Simulation summary

When orthorhombic CeSi (space group Pnma, no. 62) is calculated with r2SCAN0, the total magnetic moment per atom is 0.85 Bohr magnetons per atom. In experiments on it, the saturation moment per atom is 0.875 μB (orthorhombic FeB-type, single crystal). When orthorhombic BaSi2O5 (space group Pnma, no. 62) is calculated with PBE0, the computed Eg (direct) is 7.51 eV. We ran PBE on cubic Laves phase NbCo2 and found that its ΔEf is -0.16 eV per atom. In the lab, NbCo2 (Fd-3m) shows a formation enthalpy of -13.7 kcal/mol (298 K). We ran r2SCAN+D3 on LiF (space group Fm-3m) and found that its high-frequency dielectric constant ε∞ is 2.00. As measured, it has an electronic permittivity of 1.92 (rock salt). We ran optB88-vdW on LaOs4Sb12 (space group Im-3) and found that its total magnetic moment per atom is 0.00 Bohr magnetons per atom. We ran PBE on orthorhombic NaV2O5 (space group Pmmn, no. 59) and found that its cell volume per atom is 13.0 Å^3/atom. Experimentally, it has a volume of 12.25 Å³/atom (295 K, diffraction). When monoclinic Nd2Ti2O7 (space group P21, no. 4) is calculated with HSE06+D3, the ΔEf is -3.50 eV per atom. We ran revTPSS on millerite (NiS) (space group R3m, no. 160) and found that its ΔEf is -0.32 eV per atom. Experiment gives it a formation enthalpy of -0.425 eV/atom (millerite, 298.15 K). When orthorhombic YTe3 (space group Cmcm, no. 63) is calculated with MS2, the longitudinal sound velocity is 3.15 km/s, the transverse sound velocity is 1.82 km/s and the Debye characteristic temperature is 179 K. In the lab, it shows a Debye temperature of 183.8 K (single crystal, calorimetric, relaxation calorimetry). We ran PBE on cubic La3S4 (space group I-43d, no. 220) and found that its cell volume per atom is 23.9 Å^3/atom. As measured, it has a volume of 23.76 Å³/atom (diffraction). We ran BLYP on cubic CeOs4P12 (space group Im-3, no. 204) and found that its second-order elastic constant C33 is 294 GPa, its second-order elastic constant C44 is 109 GPa and its second-order elastic constant C66 is 109 GPa. We ran CAM-B3LYP on zinc-blende CuBr (on the r2SCAN structure) and found that its computed energy gap is 5.08 eV. Experiment gives it a band gap of 3.07 eV. When SrCd2Sb2 (space group P-3m1) (on the r2SCAN+rVV10 structure) is calculated with B3LYP, the computed energy gap is 0.87 eV. We ran HISS on rhombohedral AgAsSe2 (space group R-3m, no. 166) (on the r2SCAN structure) and found that its computed Eg (direct) is 1.47 eV. In the lab, AgAsSe2 (rocksalt (B1), Fm-3m) shows a band gap of 0.9 eV. We ran HSEsol on B2 CsBr and found that its Debye characteristic temperature is 142 K. As measured, CsBr (Pm-3m) has a Debye temperature of 148.8 K (from elastic constants, elastic constants at 4.2 K). When defect chalcopyrite ZnIn2Te4 is calculated with PBE, the ΔEf is -0.38 eV per atom.